Computed values

According to HSE06, WSSe in P3m1 has a theoretical widest gap near the Fermi level of 1.161 eV and a theoretical gap between filled and empty levels of 1.161 eV. As measured, WSSe (P3m1) has an optical gap of 1.84 eV (film, 1 layer, photoluminescence band centre).